First-principles data

Task: estimate the DFT (r2SCAN) result for Pd8Au2Al (C2/m, no. 12).
Answer: shear modulus 44 GPa and Young's modulus 122 GPa

Task: estimate the DFT (r2SCAN) result for the (0 1 1) facet of SrGa2Te4 (Cccm, no. 66).
Answer: surface energy 0.2 J/m2

Q: What does linear response in r2SCAN give for Zr3Rh3In (Cmcm, no. 63)?
A: The electron-phonon coupling λ is 0.46.

Q: What does r2SCAN+rVV10 give for BiSb3S6 (P21/m, no. 11)?
A: The magnetic moment is 0.0 μB/atom.

Q: What does DFT (r2SCAN) give for BaCu (P63/mmc, no. 194)?
A: The Drude lifetime of the electrons at 300 K in r2SCAN, with any correction for spin-orbit coupling is 21.0 fs, the phonon-limited resistivity at 77 K by Ziman's formula in r2SCAN, with any correction for spin-orbit coupling is 6.94 μΩ cm, the plasma energy in r2SCAN, with any correction for spin-orbit coupling is 2.68 eV, the rise of the phonon-limited resistivity with temperature at 300 K in r2SCAN, with any correction for spin-orbit coupling is 0.342 % per K, the ratio of the highest to the lowest resistivity by direction is 1.06 and the phonon-limited resistivity at 300 K along the best direction is 31.66 μΩ cm.

Experiment gives NaLiTe (Pnma) a volume of 25.07 Å³/atom (diffraction).
Task: estimate the HSE06+D3 result for NaLiTe (Pnma, no. 62).
Answer: volume 22 Å³/atom

Q: What does r2SCAN+rVV10 give for La3Ga3Al (C2/m)?
A: The volume is 26 Å³/atom.

Q: What does DFT (r2SCAN) give for SrIrO4 (C2/c, no. 15) (remark: without LO-TO splitting)?
A: The highest zone-center phonon is 779 cm-1.

Task: estimate the perturbation theory (r2SCAN) result for TlLaF4 (Pnma, no. 62) (temperature: 900, bands: hse06, carriers: electrons, doping: 19).
Answer: electronic permittivity, as AMSET was given it 3.1

Task: estimate the hybrid DFT (HSE06) result for Tl6WO12 (R-3, no. 148).
Answer: calculated band gap 1.4 eV

Experiment gives LuRhO3 (Pnma) a formation enthalpy of -1180 kJ/mol (at 298 K, by a solid-electrolyte electrochemical cell).
Task: estimate the DFT (r2SCAN) result for LuRhO3 perovskite.
Answer: formation energy -2.4 eV/atom

Task: estimate the DFT (r2SCAN) result for CuCd2GaS4 (Cm).
Answer: density 4.46 g/cm³, energy above competing phases 76 meV/atom and cohesive energy 3.27 eV/atom

Q: What does DFT (r2SCAN) give for ordered Mg1.5Hg0.5Pt (P4/mmm, no. 123)?
A: The bulk modulus is 87 GPa.

Q: What does hybrid DFT (HSE06) give for ordered ZnSiAs0.5P1.5 (C2, no. 5)?
A: The calculated least direct gap is 1.88 eV.

Task: estimate the r2SCAN+U+rVV10 result for MnFeCl4 (R-3m, no. 166).
Answer: density 3.15 g/cm³ and energy above competing phases 3 meV/atom

Task: estimate the r2SCAN, from the Fermi surface result for skutterudite LaFe4As12.
Answer: mean plasma frequency 1.14 eV

Q: What does Meep, on r2SCAN give for ZnSc3N2 (P63/mmc, no. 194)?
A: The wire-grid extinction ratio at 365 nm is 15.6 dB and the wire-grid transmittance at 365 nm is 67 %.

Q: What does r2SCAN+rVV10 give for ZnInGaTe4 (I-4, no. 82)?
A: The density is 5.70 g/cm³, the energy above competing phases is 3 meV/atom and the cohesive energy is 2.94 eV/atom.

Q: What does DFT (r2SCAN) give for HfRh3B (Pm-3m)?
A: The shear modulus is 111 GPa and the Young's modulus is 289 GPa.

Task: estimate the Boltzmann equation in r2SCAN+U result for SrMnTeO6 (P312, no. 149).
Answer: mean width of the phonons, as a share of their frequency, in r2SCAN+U at 300 K 0.9 %

Q: What does r2SCAN, for the best-conducting or the mean polarisation give for Ca2Al3Ge (R-3m, no. 166) (remark: above a zero of ε1 at 1.14 eV that is too damped to count)?
A: The energy of the lowest plasmon for the best-conducting or the mean polarisation is 13.80 eV.

Task: estimate the DFT (r2SCAN) result for In2Ga4O9 (C2/m, no. 12).
Answer: formation energy -2.0 eV/atom

Task: estimate the DFT (r2SCAN) result for ThAl2 (P6/mmm, no. 191).
Answer: magnetic moment 0.0 μB/atom

Q: What does DFT (r2SCAN) give for B20 OsSi?
A: The lattice thermal conductivity in its best direction at 300 K by the Boltzmann equation in r2SCAN is 18.08 W/(m K) and the share of the lattice thermal conductivity in r2SCAN at 300 K that is left in grains of 50 nm is 46.9 %.